Computed values

Calculations on zinc-blende CdS (F-43m) with PBE0 yield a calculated band gap of 2.72 eV. Experiment gives CdS (F-43m) a band gap of 2.42 eV (sphalerite, 298 K). With PBEsol, we obtain for ruthenium selenide (RuSe2) (Pnnm) (-0.8% [010] uniaxial strain) a calculated band gap of 0.62 eV. Measurements on unstrained RuSe2 (Pa-3) find a band gap of 0.9 eV. With PBEsol, we obtain for lanthanum nickel iodide (La2Ni2I) (P-6m2) (-1.5% equibiaxial strain in (11-20)) a calculated band gap of 0.00 eV. With TPSS, we obtain for molybdenum phosphide (MoP) (F-43m) a calculated band gap of 0.00 eV. Measurements on MoP (P-6m2) find a band gap of 0 eV (a metal, no gap).